DFT results

[GGA-PBEsol] ordered W0.5Mo0.5Te2, sheet: lattice parameter a = 3.486 Å, b-axis length = 6.040 Å, mean nearest-neighbour distance = 2.702 Å, thickness excluding van der Waals radii = 3.612 Å, minimum first-shell distance around W = 2.705 Å, maximum first-shell W–neighbour separation r_max = 2.708 Å
[GGA-PBE] PdRuNi2Ge2Si2 (Pm), external pressure of 20 GPa: lattice parameter a = 6.051 Å, b-axis length = 3.009 Å, lattice constant c = 11.10 Å, density ρ = 8.652 g cm⁻³, mean nearest-neighbour distance = 2.319 Å, minimum first-shell distance around Ni = 2.258 Å
[GGA-PBEsol] Pb3S2Se (I4/mmm): lattice parameter a = 4.218 Å, lattice constant c = 17.88 Å, density ρ = 7.982 g cm⁻³, mean nearest-neighbour distance = 2.942 Å
[GGA-PBEsol] PtPdNi2 (C2/m), ε_[100] = +2%, uniaxial: lattice parameter a = 8.659 Å, b-axis length = 2.657 Å, lattice constant c = 4.591 Å, density ρ = 13.41 g cm⁻³, mean nearest-neighbour distance = 2.604 Å, minimum first-shell distance around Pd = 2.628 Å
[GGA-PBE] AgCu3Ni2Sn2 (Amm2), external pressure of 8 GPa: lattice parameter a = 4.324 Å, b-axis length = 5.580 Å, lattice constant c = 9.265 Å, density ρ = 9.706 g cm⁻³, mean nearest-neighbour distance = 2.600 Å, minimum first-shell distance around Cu = 2.545 Å
[GGA-PBEsol] NiCo3GeSi3 (R3), external pressure of 7.5 GPa: lattice parameter a = 6.206 Å, lattice constant c = 7.676 Å, density ρ = 7.633 g cm⁻³, mean nearest-neighbour distance = 2.298 Å, mean bond length between the Ni site and its 13 nearest neighbours = 2.520 Å
[PBE+D3(BJ)] ordered P2Se0.5S2.5 (Cm), external pressure of 2 GPa: lattice parameter a = 12.28 Å, b-axis length = 3.401 Å, lattice constant c = 8.553 Å, density ρ = 3.383 g cm⁻³, mean nearest-neighbour distance = 2.241 Å, minimum first-shell distance around Se = 2.422 Å
[GGA-PBEsol] MgLiBi (P4/nmm): lattice parameter a = 4.324 Å, lattice constant c = 7.296 Å, density ρ = 5.849 g cm⁻³, mean nearest-neighbour distance = 2.885 Å
[GGA-PBE] CdZn3Te4 (Amm2): lattice parameter a = 4.432 Å, b-axis length = 8.878 Å, lattice constant c = 12.57 Å, density ρ = 5.500 g cm⁻³, mean nearest-neighbour distance = 2.693 Å, minimum first-shell distance around Zn = 2.659 Å
[GGA-PBE] V3CrO8 (C2/m), ε_biax = +1.5% in the (100) plane: lattice parameter a = 8.966 Å, b-axis length = 5.799 Å, lattice constant c = 4.640 Å, density ρ = 4.582 g cm⁻³, mean nearest-neighbour distance = 1.917 Å, minimum first-shell distance around O = 1.893 Å
[GGA-PBE] ordered InSb0.25As0.75 (P-43m): lattice parameter a = 6.285 Å, density ρ = 5.389 g cm⁻³, mean nearest-neighbour distance = 2.708 Å
[GGA-PBE] SmFeSn (Pnma): lattice parameter a = 7.569 Å, b-axis length = 4.666 Å, lattice constant c = 7.537 Å
[GGA-PBEsol] Ni2InSb (Pmm2), external pressure of 4 GPa (remark: doubtful): lattice parameter a = 3.494 Å, b-axis length = 3.481 Å
[GGA-PBEsol] CCTO (calcium copper titanium oxide), ε_biax = +0.75% in the (111) plane: lattice parameter a = 7.391 Å, density ρ = 5.052 g cm⁻³, mean nearest-neighbour distance = 1.987 Å, minimum first-shell distance around Ca = 2.583 Å, maximum first-shell Ca–neighbour separation r_max = 2.602 Å, ε_⊥ (normal to the (111) plane) = -0.660 %; vs experimental value: unstrained CaCu3Ti4O12 (Im-3): a = 7.391 Å (ceramic)
[GGA-PBEsol] GaAl2P2As (Imm2): lattice parameter a = 3.916 Å, b-axis length = 3.917 Å, lattice constant c = 16.56 Å, density ρ = 3.408 g cm⁻³, mean nearest-neighbour distance = 2.385 Å
[PBE+D3(BJ)] ordered Ta0.5Nb0.5OS (Cm), ε_biax = +1.6% in the (100) plane: lattice parameter a = 11.26 Å, b-axis length = 3.217 Å, lattice constant c = 5.381 Å, density ρ = 6.306 g cm⁻³, mean nearest-neighbour distance = 2.199 Å, minimum first-shell distance around Ta = 2.041 Å
[PBE+U] CsPrV2O7 (Pmc21): lattice parameter a = 10.91 Å, b-axis length = 5.378 Å, lattice constant c = 5.395 Å
[LDA] SnSi11 (R3), ε_biax = +4.5% in the (0001) plane: lattice parameter a = 6.988 Å, lattice constant c = 18.89 Å, density ρ = 2.667 g cm⁻³, mean nearest-neighbour distance = 2.392 Å, minimum first-shell distance around Sn = 2.548 Å, maximum first-shell Sn–neighbour separation r_max = 2.604 Å
[r²SCAN] monoclinic hafnium(IV) oxide, ε_biax = -2.25% in the (001) plane: lattice parameter a = 4.978 Å, b-axis length = 5.043 Å, lattice constant c = 5.380 Å, density ρ = 10.47 g cm⁻³, mean nearest-neighbour distance = 2.032 Å, minimum first-shell distance around O = 1.997 Å; vs experimental value: HfO2 (P21/c): a = 5.116, b = 5.172, c = 5.295 Å (on the paper's own axes); unstrained HfO2 (monoclinic, P21/c): density 10050 kg/m³
[r²SCAN] Li8HfO6 (R-3), external pressure of 2.5 GPa: lattice parameter a = 5.399 Å, lattice constant c = 15.21 Å, density ρ = 4.280 g cm⁻³, mean nearest-neighbour distance = 1.910 Å, mean bond length between the Hf site and its 6 nearest neighbours = 2.087 Å
[PBE+D3(BJ)] CaNTe3 (R-3): lattice parameter a = 6.731 Å, lattice constant c = 21.20 Å, density ρ = 5.232 g cm⁻³, mean nearest-neighbour distance = 2.287 Å
[GGA-PBEsol] ordered Si0.5Ge0.5 (Pm): lattice parameter a = 6.779 Å, b-axis length = 3.924 Å, lattice constant c = 6.780 Å, density ρ = 3.931 g cm⁻³, mean nearest-neighbour distance = 2.379 Å, β angle of the conventional unit cell = 109.4 degrees
[GGA-PBEsol] In2NSb (Cm): lattice parameter a = 13.20 Å, b-axis length = 3.938 Å, lattice constant c = 7.240 Å, density ρ = 6.550 g cm⁻³, mean nearest-neighbour distance = 2.329 Å, β angle of the conventional unit cell = 99.95 degrees
[PBE+U] MnGaTaO5 (C2/c): lattice parameter a = 6.421 Å, b-axis length = 9.215 Å, lattice constant c = 7.441 Å, β angle of the conventional unit cell = 113.2 degrees